In2Sb2Al3As7 (R3m) (on the lattice of In2Ga2Al3As7) was studied in r2SCAN meta-GGA, where its density of states N(E) averaged over approximately EF ± 0.4 eV equals 0.322 states/eV per atom. Within rVV10, C4H12F4O2Se2Sn2 (P-1) (at 2 GPa) is found to have a hole eff. mass (directional harmonic avg.) of 2.037 m0. Li9Mg2ZnO3 (P-3m1) was studied in DFT (PBEsol), where its cell volume per atom equals 13.0 Å³/atom. Na2CdSiSeS3 (Cm) was studied in DFT (PBEsol), where its cell volume per atom equals 21.1 Å³/atom. HfAl8 (I4/mmm) was studied in MS0, where its density of states N(E) averaged over approximately EF ± 0.2 eV equals 0.434 states/eV per atom. Ru3AlCo3 (R3m) (-1.2% uniaxial strain along [0001]) was studied in DFT (PBEsol) (remark: not the ground state), where its magnetic moment per atom equals 0.53 μB per atom. BaSrLaTaO6 (Cm) (-3% uniaxial strain along [001]) was studied in r2SCAN meta-GGA, where its strain energy Es equals 7.787 meV per atom and its uniaxial stress (tension positive) equals -5.103 GPa. Within r2SCAN meta-GGA, Ta3TiO8 (I-42m) is found to have a density of states N(E) averaged over approximately EF ± 0.4 eV of 0.360 states/eV per atom, an electron spin polarization in an energy window around EF of 95.49 % and a largest on-site spin moment of 1.136 μB. In the lab, GaSb0.25As0.75 (alloy, F-43m) shows a band gap of 1.08 eV (film, 300 K, photoemission). Within HSE06 hybrid DFT, ordered GaSb0.25As0.75 (Cm) (+1.5% uniaxial strain along [001]) is found to have a theoretical bandgap energy of 0.40 eV. Within HSE06+D3(BJ), CrIrTe (Cmcm) (at 4 GPa) is found to have a density of states N(E) averaged over approximately EF ± 0.2 eV of 0.248 states/eV per atom, a VRH shear modulus G of 90.19 GPa, a modulus of elasticity (Hill average) of 216.5 GPa and a Poisson's ratio from the Hill-averaged bulk and shear moduli of 0.200. Co3PdNi2 (P2/m) was studied in HSE06 hybrid DFT, where its density of states N(E) averaged over approximately EF ± 0.2 eV equals 0.321 states/eV per atom, its electron spin polarization in an energy window around EF equals -31.58 % and its largest on-site spin moment equals 2.326 μB. ScGe2BiTe5 (P3m1) (-3% biaxial strain in the (0001) plane) was studied in evGW0@r2SCAN, where its theoretical smallest valence-to-conduction band gap at the same k-point equals 0.846 eV. Within r2SCAN+SOC, Ta3Rh (Cmcm) is found to have a density of states N(E) averaged over approximately EF ± 0.2 eV of 0.727 states/eV per atom. Pb4N2Se (Cmcm) was studied in r2SCAN meta-GGA, where its cell volume per atom equals 22.8 Å³/atom. Within GFN1-xTB (tight binding), NbMo3Se7Te (P3m1) is found to have a cell volume per atom of 19.3 Å³/atom. Ag5Si (Amm2) (+3% uniaxial strain along [100], other dimensions held) was studied in DFT (PBEsol), where its density of states N(E) averaged over approximately EF ± 0.2 eV equals 0.322 states/eV per atom, its strain energy Es equals 6.488 meV per atom and its uniaxial stress (tension positive) equals 4.165 GPa. Within r2SCAN meta-GGA, Rb2TaNbO6 (Imm2) (on the lattice of K2TaNbO6) is found to have a theoretical bandgap energy of 2.43 eV. Within rVV10, C14H8Se2 (P2_1/c) is found to have a CBM effective mass of 2.11 m0. Within DFT (PBEsol), Zr4WGe3 (I4/mcm) is found to have an E_f of -0.75 eV per atom. perovskite YbGaO3 was studied in HSE06 hybrid DFT (remark: doubtful: a missing or small moment may come from starting with too little spin, or none), where its theoretical bandgap energy equals 0.00 eV. As measured, unstrained WAlO4 (C2/m) has a volume of 9.78 Å³/atom (diffraction). Within HSE06 hybrid DFT, WAlO4 (C2/m) (+1.2% biaxial strain in the (001) plane) is found to have a cell volume per atom of 10.0 Å³/atom. MgV2O5 (Cmcm) (at 12 GPa) was studied in B1WC, where its theoretical bandgap energy equals 2.77 eV. Measurements on unstrained SrSnO3 (Pnma) find a volume of 13.13 Å³/atom (diffraction). Within HSE06 hybrid DFT, SrSnO3 (Imma) (-1% biaxial strain in the (100) plane) is found to have a cell volume per atom of 13.1 Å³/atom. Within r2SCAN meta-GGA, Cu2MnI4 (Fmm2) (on the lattice of Cu2CoI4) (remark: doubtful) is found to have a CBM effective mass of 2.31 m0.